{"formula": "rhombohedral Bi2Se3", "sg": "R-3m", "case": "-2% biaxial strain in the (0001) plane", "xc": "PBE+D3(BJ)", "calculated smallest direct gap [eV]": 0.260, "observed": "unstrained Bi2Se3 (rhombohedral tetradymite, R-3m): band gap 0.22 eV (10 K, luminescence)"}
{"formula": "Cu1 S3 Ta1", "sg": "Pnma", "case": "(001) in-plane biaxial strain of +0.5%", "xc": "WC", "calculated smallest direct gap [eV]": 0.516, "observed": "unstrained Cu1 S3 Ta1 (Pnma): band gap 1.24 eV (photoluminescence)"}